crystal	symmetry	case	theory	remark	result	experiment
LaMo2Ga2C	P4/mmm	-	HSE12s	-	density of states within about 0.2 eV of the Fermi level 0.344 states/eV per atom; shear modulus (Hill average) 110.2 GPa; Young's modulus (Hill average) 268.6 GPa; elastic constant C11 382.7 GPa; elastic constant C12 72.04 GPa; elastic constant C13 81.02 GPa	-
hexagonal InFeO3	P6_3/mmc	external pressure of 3 GPa	r²SCAN	not the ground state	lattice constant a 3.339 Å; lattice constant c 12.11 Å; density 6.209 g/cm³; mean distance to the nearest neighbour 2.006 Å; shortest distance from Fe to its first shell of neighbours 1.928 Å; longest distance from Fe to its first shell of neighbours 1.994 Å	InFeO3 (P63/mmc) at ambient pressure: a = 3.326, c = 12.191 Å (298 K, synchrotron X-ray powder diffraction)
Ti2CoSi	F-43m	keeping the Ti2CoGa lattice	SevenNet-l3i5 (machine-learned potential)	without LO-TO splitting	top optical phonon 324 cm-1	-
TiHfTaGe6	P2	external pressure of 1.5 GPa	r²SCAN	-	volume 16.2 Å³/atom	-
Ca6Ni3Pd2Rh	Immm	-	LDA	-	density of states within about 0.4 eV of the Fermi level 0.476 states/eV per atom; energy of mixing from Ca2NiPd and Ca2NiRh in the Fm-3m structure 3.557 meV/atom	-
Mg3Sn2Se5	R-3m	-	MACE-MPA-0 (machine-learned potential)	-	shear modulus (Hill average) 27.78 GPa; Young's modulus (Hill average) 71.37 GPa; elastic constant C11 85.35 GPa; elastic constant C12 35.21 GPa; elastic constant C13 40.29 GPa; elastic constant C33 96.69 GPa	-
Sc2Au4Cu2B	I4/mmm	-	MS1	-	density of states within about 0.2 eV of the Fermi level 0.416 states/eV per atom	-
MgVO2	C2/m	+2% uniaxial strain along [100]	WC	-	net moment 0.00 μB/atom	-
TiO2 (titanium dioxide)	Pmmn	-	r²SCAN	doubtful: two programs disagree under PBEsol	energy of formation -3.27 eV/atom	TiO2 (phase not stated): formation enthalpy = -3.264 eV/atom (298 K)
TiSiC2	P-4m2	+2% uniaxial strain along [001], other dimensions held	PBEsol+DMFT	-	largest lasting moment of a d shell in the paramagnet 0.043 μB; largest instantaneous moment of a d shell 1.459 μB	-
CeScSi	I4/mmm	-2% biaxial strain in the (001) plane	HSE06	doubtful	volume 24.1 Å³/atom	unstrained CeScSi (I4/mmm): volume = 24.26 Å³/atom (diffraction)
ZrTa2Ga4	I4/mmm	-	r²SCAN	-	density 10.26 g/cm³; mean distance to the nearest neighbour 2.659 Å; lattice constant a 6.571 Å; lattice constant c 5.488 Å; mean distance from the Zr site to its 4 nearest neighbours 2.826 Å	-
ScZrRuAu	P4mm	keeping the ScZrRuRh lattice	PBEsol	-	density of states within about 0.2 eV of the Fermi level 0.644 states/eV per atom; Drude plasma energy (mean over directions) 5.031 eV; Drude plasma energy (in the basal plane) 4.873 eV; Drude plasma energy (along c) 5.332 eV; resistivity times mean free path, ρλ (mean over directions) 10.40 10⁻¹⁶ Ω m²; resistivity times mean free path, ρλ (in the basal plane) 11.01 10⁻¹⁶ Ω m²	-
SrMg2PtGe	I4mm	-	r²SCAN	-	lattice constant a 4.451 Å; lattice constant c 11.34 Å; density 5.970 g/cm³; mean distance to the nearest neighbour 2.744 Å	-
Ag2GeTe2S	Cmc2_1	external pressure of 3 GPa	GAM	-	volume 28.7 Å³/atom	-
K3RbF4	Cmmm	-	PBEsol	-	elastic Debye temperature 294.4 K	-
Sr2HgO3	R-3m	-	MACE-MPA-0 (machine-learned potential)	without LO-TO splitting	top optical phonon 671 cm-1	-
ScPt2Sn	P6_3/mmc	-	PET-OMat-S (machine-learned potential)	-	bulk modulus 139 GPa	-
TaIr5	C2/m	-	PBEsol	-	density of states within about 0.2 eV of the Fermi level 0.862 states/eV per atom; shear modulus (Hill average) 208.7 GPa; Young's modulus (Hill average) 524.2 GPa; Poisson's ratio (Hill average) 0.256; longitudinal speed of sound in a polycrystal 5.405 km/s; transverse speed of sound in a polycrystal 3.095 km/s	-
ordered ZrS1.5Te0.5	Pm	-	r2SCAN+D3(BJ)	-	volume 25.3 Å³/atom	-
Ra3SrCa2Se3Te3	Cm	-	r²SCAN	-	mean distance from Sr to its 6 nearest neighbours 3.260 Å; mean distance from Ca to its 6 nearest neighbours 3.187 Å	-
SrMgZn	P4/nmm	-	HSE06	without LO-TO splitting	top optical phonon 217 cm-1	-
ordered Cd0.2Zn0.8Se0.8Te0.2	R3m	external pressure of 2 GPa	PBEsol	-	lowest optical phonon at the zone centre (negative if imaginary) 21.47 cm⁻¹	-
ordered Sn0.125Ge0.25Si0.625	Pmm2	-3.6% (100) biaxial strain	PET-OMat-S (machine-learned potential)	-	lowest optical phonon at the zone centre (negative if imaginary) 62.48 cm⁻¹	-